First-principles data

Calculations on TiNbCrN₃ (No. 164) with DFT-PBEsol yield a net magnetic moment of 0.4 μB/atom.
With DFT-PBEsol, we obtain for CoRhNi₂Cu₂ (No. 156) (1 + 1 superlattice) a net magnetic moment of 0.5 μB/atom.
With SCAN, we obtain for L12 Ni₃Fe (No. 221) a net magnetic moment of 1.3 μB/atom. As measured, Ni3Fe (Pm-3m) has a saturation moment per atom of 1.2 μB (Cu3Au type, 0 K, ordered state).
Calculations on CoTa₂ (No. 225) with DFT-PBEsol yield a net magnetic moment of 0.3 μB/atom.
Calculations on MnFePtNi (No. 160) with DFT (LDA) (remark: not the ground state) yield a net magnetic moment of 1.0 μB/atom.
Calculations on a sheet of CoO2 (two layers, parallel, O over Co) with rev-vdW-DF2 yield a net magnetic moment of 0.3 μB/atom.
Calculations on a sheet of CrSe2 with DFT (LDA) yield a net magnetic moment of 0.7 μB/atom.
With rev-vdW-DF2, we obtain for a two-dimensional (2D) nanosheet of iron diiodide (FeI₂) (two layers, parallel, I over I) a net magnetic moment of 1.3 μB/atom.
With LAK, we obtain for MoVS₂Se₂ (No. 156) a net magnetic moment of 0.2 μB/atom.
Calculations on Pb₂ZrRuO₆ (No. 160) with DFT-PBEsol yield a net magnetic moment of 0.2 μB/atom.
With DFT-r2SCAN, we obtain for MnPtSe2 (Pmma) a net magnetic moment of 0.9 μB/atom.
Calculations on CoPtNi (Imm2) with DFT-PBEsol yield a net magnetic moment of 0.9 μB/atom.
Calculations on Co₂AuZn (No. 12) with WC yield a net magnetic moment of 0.7 μB/atom.
Calculations on MnCuCdIn (No. 99) with DFT-r2SCAN yield a net magnetic moment of 0.9 μB/atom.
Calculations on In₂MnAlO₆ (No. 187) (1 + 1 superlattice) with RPBE yield a net magnetic moment of 0.4 μB/atom.
With r²SCAN+rVV10, we obtain for Co6NiPd (Pmn21) (2 + 2 superlattice) a net magnetic moment of 1.5 μB/atom.
Calculations on TiVCo₄Sn₂ (No. 123) (1 + 1 superlattice) with LDA (VWN) yield a net magnetic moment of 0.5 μB/atom.
With DFT-r2SCAN, we obtain for MnFeCo₂ (No. 71) a net magnetic moment of 2.4 μB/atom.
With r²SCAN+rVV10, we obtain for a sheet of FeBr2 (two layers, parallel, Br over Br) a net magnetic moment of 1.3 μB/atom.
With DFT-PBE, we obtain for FeCoB2 (Pmn21) a net magnetic moment of 0.3 μB/atom.
With PW91, we obtain for gadolinium(III) nitride (GdN) (No. 225) a net magnetic moment of 3.5 μB/atom. Experiment gives GdN (Fm-3m) a saturation moment per atom of 3.5 μB.
With revPBE, we obtain for CaFeO₂ (No. 123) a net magnetic moment of 0.7 μB/atom.
Calculations on a two-dimensional (2D) nanosheet of MnBi₂Te₄ (two layers, parallel, Te over Te) with DFT (LDA) yield a net magnetic moment of 0.7 μB/atom.
Calculations on La₂MnCoSiGe (No. 25) (1 + 1 superlattice) with DFT-PBE yield a net magnetic moment of 0.1 μB/atom.
With PBE+U, we obtain for Bi2FeRuO6 (R3) (1 + 1 superlattice) a net magnetic moment of 0.6 μB/atom.
Calculations on L21 Co₂FeSi with DFT (LDA) yield a net magnetic moment of 1.3 μB/atom. When it is measured, the saturation moment per atom is 1.5 μB (Heusler L2_1, low temperature magnetometry).
With DFT-PBE, we obtain for MnFeNi (No. 107) (remark: not the ground state; doubtful: the run may have ended in a false, metastable or unconverged electronic or spin state) a net magnetic moment of 1.3 μB/atom.
With optB86b-vdW, we obtain for PdRuCo₈ (No. 10) (1 + 1 superlattice) a net magnetic moment of 1.3 μB/atom.
With DFT-HSE06, we obtain for a sheet of CoI2 a net magnetic moment of 0.3 μB/atom.
With DFT-PBEsol, we obtain for ordered Ta₂Mo₀.₅W₀.₅Co (No. 123) (1 + 1 superlattice) a net magnetic moment of 0.3 μB/atom.
With DFT-PBE, we obtain for MnFeCo2Pt2Ni2 (P4mm) (1 + 1 superlattice) a net magnetic moment of 1.4 μB/atom.
Calculations on MoVTeSSe₂ (No. 156) (1 + 1 superlattice) with LDA (VWN) yield a net magnetic moment of 0.1 μB/atom.